* cubic Ca3 Pt1 Sr1 (#221): DFT-LDA energy of formation -0.43 eV/atom
* monoclinic Ir10 Mo1 Ta1 (#12): r2SCAN meta-GGA density of states within about 0.4 eV of the Fermi level 0.628 states/eV per atom, highest zone-centre vibration of the computed cell 219.8 cm⁻¹, energy of mixing from MoIr5 and TaIr5 in the Cmmm structure -0.762 meV/atom
* Nb3In (Cmmm): DFT-LDA (remark: doubtful: it includes the strain energy of another functional's geometry) energy of formation 0.03 eV/atom
* tetragonal Ge1 Hf2 O8 Si1 (#119): GGA-PBEsol shear modulus (Hill average) 100.3 GPa, Young's modulus (Hill average) 262.0 GPa, highest zone-centre vibration of the computed cell 978.2 cm⁻¹, energy of mixing from HfSiO4 and HfGeO4 in the I41/amd structure 6.352 meV/atom, Poisson's ratio (Hill average) 0.306, longitudinal speed of sound in a polycrystal 7.013 km/s
* W2ZnO4 (Fd-3m), -2.25% biaxial strain in the (111) plane, other dimensions held: HSE06 hybrid DFT density of states within about 0.4 eV of the Fermi level 0.270 states/eV per atom, energy relative to the unstrained cell 18.92 meV/atom, mean in-plane stress, positive in tension -12.91 GPa
* tetragonal Ga2 S1 Te2 (#109), cell parameters taken from In₂STe₂: GGA-PBEsol theoretical smallest direct gap 0.590 eV
* tetragonal Au1 Cl2 Li1 (#122), cell parameters taken from LiAgCl₂: r2SCAN meta-GGA lowest optical phonon at the zone centre (negative if imaginary) -78.98 cm⁻¹, mean electronic relative permittivity 3.538, long-wavelength refractive index (mean over directions) 1.881
* monoclinic Cd1 Pb1 Se4 Sn2 (#12), biaxial ε∥ = +1.5%, (010) plane: HSE06 hybrid DFT volume 27.4 Å³/atom
* trigonal Al1 N3 Y2 (#164): GGA-PBEsol (remark: without LO-TO splitting) top optical phonon 627 cm-1
* tetragonal aluminium thiophosphate (#82): GGA-PBEsol volume 21.9 Å³/atom; vs experiment: AlPS4 (P222): volume = 23.99 Å³/atom (diffraction)
* rhombohedral Al1 Ga2 La4 (#166): GGA-PBEsol energy of formation -0.37 eV/atom
* hexagonal Ga1 Pd1 Sr1 (#187): GGA-PBEsol (remark: without LO-TO splitting) top optical phonon 198 cm-1
* cubic Li1 Pd1 Rh1 Zn1 (#216): r2SCAN meta-GGA density of states within about 0.2 eV of the Fermi level 0.490 states/eV per atom, mean Fermi velocity 5.757 10⁵ m/s
* monoclinic Br2 H4 O2 V1 (#12): DFT-LDA (remark: not the ground state) largest spin moment on one atom 3.068 μB
* monoclinic Cr1 Nb6 (#12), uniaxial [100] strain of +1%: WC density of states within about 0.2 eV of the Fermi level 1.292 states/eV per atom
* InAl3N4 (Amm2), +3% biaxial strain in the (001) plane: GGA-PBEsol energy relative to the unstrained cell 13.53 meV/atom, mean in-plane stress, positive in tension 6.034 GPa
* trigonal Ga2 In1 N4 Y1 (#156): GGA-PBEsol theoretical smallest direct gap 0.776 eV
* A15 Ta₃Si: r²SCAN+D3(BJ)-ATM+SOC energy of formation -0.32 eV/atom; vs experiment: Ta3Si (P42/n): formation enthalpy = -154 kJ/mol (298 K)
* beta-diarsenic tritelluride (#166), biaxial ε∥ = +0.8%, (0001) plane: PET-OMAD-S+D3(BJ) (machine-learned potential) (remark: without LO-TO splitting) top optical phonon 191 cm-1; vs experiment: unstrained As2Te3 (R-3m): highest zone-centre phonon = 198.3 cm⁻¹ (powder, 295 K, Raman scattering)
* LaMn2AlGaB (P4mm): SevenNet-0 (machine-learned potential) shear modulus (Hill average) 55.82 GPa, Young's modulus (Hill average) 145.2 GPa, elastic constant C11 224.4 GPa, elastic constant C12 35.00 GPa, elastic constant C13 90.99 GPa, elastic constant C33 214.1 GPa
* monoclinic Hf1 S6 Ti2 (#12): r²SCAN+D3(BJ) mean distance from Ti to its 6 nearest neighbours 2.432 Å
* monoclinic Cd3 S1 Sn1 Te3 (#6), cell parameters taken from SnGe₃STe₃: GGA-PBEsol density of states within about 0.2 eV of the Fermi level 0.204 states/eV per atom
* LiLuZn (P-62m): HSE06 hybrid DFT theoretical band gap 0.00 eV
* trigonal Bi1 I1 Te1 (#156): vdW-DF3-opt1 volume 37.3 Å³/atom
* trigonal As2 C2 Ta1 Ti3 (#156): GGA-PBEsol bulk modulus 195 GPa
* Mg5CdS2Se4 (P1): HISS+SOC volume 25.3 Å³/atom
* LiInS2 (Pmn21): GGA-PBEsol theoretical smallest direct gap 1.228 eV; vs experiment: LiInS2 (Pna21): band gap = 3.56 eV (295 K, optical transmittance)
* cubic Ga1 Mg1 Zn1 (#216): GGA-PBEsol phonon-limited resistivity at 300 K 7.1 μΩ cm
* monoclinic As1 Ge1 Sb1 Zn1 (#9): GGA-PBEsol energy of formation -0.04 eV/atom
* SC16 GaAs (Pa-3), +0.75% biaxial strain in the (111) plane: bond-order (force field) lowest optical phonon at the zone centre (negative if imaginary) 28.02 cm⁻¹
* CoNi2Cu (P4/mmm): GGA-PBEsol energy of formation 0.01 eV/atom
* tetragonal ordered W₀.₅Mo₁.₅Nb (#123): r2SCAN meta-GGA density 11.11 g/cm³, mean distance to the nearest neighbour 2.760 Å, lattice constant a 3.196 Å, lattice constant c 9.619 Å, mean distance from the W site to its 8 nearest neighbours 2.744 Å